First-principles data

We ran RPBE on TaAl$_{2}$ [Fm$\bar{3}$m] and found that its electronic DOS in a window of about ±0.2 eV centered on the Fermi energy is 1.052 states/eV per atom and its average Fermi velocity is 3.648 10⁵ m/s. When Zr$_{2}$NiP [P2$_{1}$/m] is calculated with MACE-MPA-0 (machine-learned potential), the average volume per atom is 17 Å^3/atom. When BaSrTiZrO$_{6}$ [F$\bar{4}$3m] (under biaxial strain of -2.4% in the (001) plane) is calculated with PBEsol, the D$_{calc}$ is 5.971 g/cm³, the mean nearest-neighbour distance is 2.118 Å, the minimum first-shell coordination distance d$_{min}$ of Sr is 2.792 Å, the d$_{max}$ from Sr to its first coordination shell is 2.848 Å and the lattice strain perpendicular to the (001) planes is 1.485 %. We ran PBEsol on 3R-CaSi2 [R-3m] (-2.4% biaxial strain in the (0001) plane) and found that its cell length a is 3.718 Å, its lattice parameter c is 15.82 Å, its D$_{calc}$ is 2.532 g/cm³, its mean nearest-neighbour distance is 2.587 Å, its minimum first-shell coordination distance d$_{min}$ of Si is 2.364 Å and its d$_{max}$ from Si to its first coordination shell is 2.364 Å. In experiments on unstrained CaSi2 (3-layer polytype, R-3m), a = 3.825, c = 15.882 Å (powder X-ray diffraction). In experiments on unstrained CaSi2 (C12, R-3m), the density is 2.5 g/cm³. When hafnium titanate [P$\bar{4}$m2] is calculated with PBE, the computed smallest valence-to-conduction band gap at the same k-point is 2.386 eV. When MgCdZn$_{8}$Se$_{10}$ [P3m1] is calculated with r2SCAN, the average volume per atom is 24 Å^3/atom. We ran HSE06@PBE on Cs$_{2}$Pb$_{2}$Cl$_{3}$Br$_{3}$ [P4mm] (at 1 GPa) and found that its computed smallest valence-to-conduction band gap at the same k-point is 2.612 eV. Experiment gives CsPbBr1.5Cl1.5 (alloy, Pnma) at ambient pressure a band gap of 2.6 eV (diffuse reflectance). When germylene [P4$_{3}$2$_{1}$2] (sheared by +2.25% between the [100] and [001] axes) is calculated with rev-vdW-DF2, the energy difference ΔE with respect to the unstrained lattice is 0.205 meV per atom and the shear stress τ is 0.217 GPa. When CsRbSr$_{2}$I$_{6}$ [P4/mmm] (at 2 GPa) is calculated with PBEsol, the volume strain ε$_{V}$ is -10.01 %. We ran PBEsol on CaHgC2O6 [R-3] and found that its effective mass of electrons is 0.91 mₑ. We ran LDA on CdZnTe2 [R3m] (-2.25% biaxial strain in the (0001) plane, other dimensions held) and found that its computed bandgap energy is 0.8 eV. We ran PBE on SnTiFe2H2 [Amm2] and found that its total magnetic moment per atom is 0.4 μB/atom. When Al$_{2}$GaP$_{3}$ [Cc] is calculated with PBEsol, the average volume per atom is 20 Å^3/atom. When luzonite Ga$_{3}$AlAs$_{4}$ [P$\bar{4}$3m] (under biaxial strain of +2.4% in the (001) plane) is calculated with r2SCAN, the directionally averaged hole effective mass (harmonic mean) is 0.133 mₑ, the energy difference ΔE with respect to the unstrained lattice is 9.526 meV per atom and the average in-plane normal stress (+ tensile, − compressive) is 2.722 GPa. When Y$_{2}$ScAlO$_{6}$ [P$\bar{6}$m2] is calculated with PBEsol, the K$_{0}$ is 171 GPa. When lead zirconate [Amm2] is calculated with RPBE, the computed smallest valence-to-conduction band gap at the same k-point is 2.979 eV. When a two-dimensional crystal of molybdenum trisulfide (biaxial strain ε$_{∥}$ = +1%) is calculated with LDA, the electron affinity χ is 5.7 eV. We ran PBE on LuNi$_{4}$Sn [F$\bar{4}$3m] (under biaxial strain of +0.5% in the (001) plane) and found that its electronic DOS in a window of about ±0.2 eV centered on the Fermi energy is 0.894 states/eV per atom, its energy difference ΔE with respect to the unstrained lattice is 0.322 meV per atom and its average in-plane normal stress (+ tensile, − compressive) is 0.821 GPa. When Co3ZnN [Pm-3m] (spins alternating (111) planes) is calculated with RPBE, the total magnetic moment per atom is 0.0 μB/atom. When Mg$_{2}$Co$_{3}$O$_{5}$ [I$\bar{4}$m2] is calculated with rigid-ion Morse (force field) (remark: without LO-TO splitting), the maximum zone-center phonon frequency (no LO-TO splitting) is 661 1/cm. We ran PBEsol on a two-dimensional crystal of NbSeI$_{2}$ (biaxial strain ε$_{∥}$ = -2.4%) and found that its mean nearest-neighbour distance is 2.553 Å, its thickness d from the bottommost to the topmost atom is 4.541 Å, its minimum first-shell coordination distance d$_{min}$ of Se is 2.293 Å and its d$_{max}$ from Se to its first coordination shell is 2.293 Å. When Pb2ZrTiO6 [P4/mmm] is calculated with PBE (remark: doubtful), the effective mass of electrons is 0.80 mₑ. When NiFe$_{2}$ [Fm$\bar{3}$m] is calculated with PBEsol, the elastic modulus C$_{44}$ is -10.20 GPa. We ran rev-vdW-DF2 on ZrSnSe$_{4}$ [Cmmm] (at 4.5 GPa) and found that its average volume per atom is 26 Å^3/atom.